Task: estimate the DFT (r2SCAN) result for NbCa3N3 (Cmcm).
Answer: rms vibrational amplitude of calcium along a single axis at T = 0 K 0.049 Å, rms vibrational amplitude of niobium along a single axis at T = 0 K 0.034 Å and rms vibrational amplitude of nitrogen along a single axis at T = 0 K 0.062 Å

Q: What does DFT (r2SCAN) give for Ba3B6O13H2 (Pc)?
A: The mean on-site force constant Φii of Ba is 102 N/m, the mean on-site force constant Φii of H is 243 N/m, the mean on-site force constant Φii of B is 554 N/m and the mean on-site force constant Φii of O is 385 N/m.

Task: estimate the r²SCAN+U result for PrCu3Fe4O12 (Im-3).
Answer: formation energy -1.6 eV/atom

Q: What does HSE06 with spin–orbit coupling give for electron transport in Nb3ZrO6 (R-3)?
A: The Seebeck coefficient S at T = 300 K and doping concentration 1e+18 cm⁻³ is -713 uV/K, the Seebeck coefficient S at T = 300 K and doping concentration 1e+19 cm⁻³ is -515 uV/K, the Seebeck coefficient S at T = 300 K and doping concentration 1e+20 cm⁻³ is -317 uV/K and the Seebeck coefficient S at T = 300 K and doping concentration 1e+21 cm⁻³ is -123 uV/K.

Q: What does DFT (r2SCAN) give for sodalite-type Ga3Na4Ge3O12Cl (remark: signs depend on the cell's orientation)?
A: The piezoelectric tensor component e14 is 0.18 C m⁻².

Q: What does HSE06 with spin–orbit coupling give for electron transport in SnCaSr2Se4 (P2/m)?
A: The maximum PF/τ at 300 K is 14 ×10¹⁰ W/(m K² s), the maximum PF/τ at 600 K is 38 ×10¹⁰ W/(m K² s) and the maximum PF/τ at 900 K is 65 ×10¹⁰ W/(m K² s).

Q: What does HSE06 with spin–orbit coupling give for electron transport in Zn2Sr2As3 (C2/m)?
A: The maximum PF/τ at 300 K is 6.5 ×10¹⁰ W/(m K² s), the maximum PF/τ at 600 K is 15 ×10¹⁰ W/(m K² s) and the maximum PF/τ at 900 K is 20 ×10¹⁰ W/(m K² s).

Q: What does DFT (r2SCAN) give for GaMo4Se8 (F-43m)?
A: The atomic volume is 21 Å3/atom.
In experiments on it, the volume is 20.26 Å³/atom (diffraction).

Task: estimate the r²SCAN with spin–orbit coupling result for hole-type charge carriers in CuNaO2 (C2/m) (remark: The undoped crystal's own electrons and holes change the coefficient by 10 μV/K or more up to 10¹⁸ per cm³ at 600 K and up to 10¹⁹ at 900 K, and the second set's often at heavier doping and lower temperature too. Those values, of which some even have their sign reversed, hang on the gap, and on giving electrons and holes the same relaxation time. r2SCAN usually makes a gap too narrow. HSE06 gives these bands a gap of 2.52 eV).
Answer: maximum PF/τ at 300 K 41 ×10¹⁰ W/(m K² s), maximum PF/τ at 600 K 61 ×10¹⁰ W/(m K² s) and maximum PF/τ at 900 K 69 ×10¹⁰ W/(m K² s)

Q: What does r²SCAN+U give for NiP2O6 (C2/c) (300 K)?
A: The median phonon group velocity (heat-carrying modes, κ_max direction) is 3.1 km s⁻¹ and the median lifetime of heat-carrying phonons along the direction of highest thermal conductivity is 2.7 ps.

Q: What does DFT (r2SCAN) give for IrBaNaH6 (F-43m)?
A: The largest component of the Pockels tensor is 4.07 pm/V, the largest product of the cubed refractive index and the Pockels coefficient is 26.3 pm/V, the maximum n³r/ε with ε along the applied field is 2.84 pm/V and the RI is 1.864.

Task: estimate the DFT (r2SCAN) result for Al2CaSrSi2N6 (P1).
Answer: highest polar LO phonon frequency 1043 1/cm